Crystal & Space group & System & Functional & Remark & Result & lab value \\
\hline
Au$_{4}$Pd$_{3}$Sc$_{2}$ & #12 & - & PBEsol & - & formation enthalpy -0.70 eV per atom & - \\
Co$_{3}$MoW$_{2}$ & #25 & ε$_{biax}$ = +2.4% in the (010) plane & HISS & - & average of the two in-plane principal stresses (tension taken as positive) 6.175 GPa & - \\
CaSrNI & #187 & P3m1-type order, 100% pairs of dissimilar atoms & PBEsol+D3 & doubtful: it includes the strain energy of another functional's geometry & energy relative to the ordered P63mc structure 0.044 meV atom⁻¹ & - \\
Ga$_{5}$MgPt$_{4}$ & #8 & ε_[001] = +1%, uniaxial & r2SCAN & - & length of lattice vector a 12.97 Å; lattice parameter b 4.216 Å; unit-cell edge length c 7.390 Å; density 11.55 g cm⁻³; ⟨d$_{NN}$⟩ 2.553 Å; minimum distance from Pt to its nearest neighbors 2.498 Å & - \\
La2AgHg & Fm-3m & - & WC & doubtful & density of states within about 0.2 eV of the Fermi energy 1.193 states/eV per atom & - \\
NaCsPo & #129 & - & r2SCAN & - & m$_{h}$* (harmonic average over directions) 0.846 mₑ; median optical transition energy E$_{med}$ 4.733 eV & - \\
W$_{2}$TaN$_{3}$ & #155 & lattice parameters set to TaV$_{2}$N$_{3}$ values & LDA & - & density of states within about 0.2 eV of the Fermi energy 0.394 states/eV per atom & - \\
CsScSSe & R3m & - & WC & doubtful: it includes the strain energy of another functional's geometry & formation enthalpy -1.70 eV per atom & - \\
RbCoGaF6 & P-31m & - & PBEsol+DMFT & - & largest persistent d-electron local moment in the paramagnet 2.908 μ_B; instantaneous d-shell moment (maximum over sites) 2.923 μ_B & - \\
TiZrN$_{2}$ & #5 & ε$_{biax}$ = -3% in the (010) plane & r2SCAN & - & density of states within about 0.4 eV of the Fermi energy 0.371 states/eV per atom; strain-induced change in total energy 35.13 meV atom⁻¹; average of the two in-plane principal stresses (tension taken as positive) -18.25 GPa & - \\
Pb$_{3}$STe$_{2}$ & #164 & - & PBEsol & - & formation enthalpy -0.42 eV per atom & - \\
Al$_{5}$Mn$_{2}$Mo & #139 & ε_[100] = -4.5%, uniaxial & r2SCAN & - & computed bandgap 0.00 eV & - \\
RuPt3 & P4/nmm & at 2.5 GPa & r2SCAN & - & relative volume change -0.857 % & - \\
C & C2/m & - & vdW-DF2 & - & volume 6.6 A^3/atom & C (Fd-3m): volume 5.67 Å³/atom (323 K, diffraction) \\
Zn$_{4}$Cd$_{2}$MgTe$_{7}$ & #160 & ε$_{biax}$ = +0.75% in the (0001) plane & HSE06 & - & computed minimum direct energy gap 1.758 eV & - \\
purple plague (AuAl2) & Fm-3m & -2% uniaxial strain along [110] & PBEsol & - & volume 17.9 A^3/atom & unstrained AuAl2 (Fm-3m): volume 18.00 Å³/atom (diffraction) \\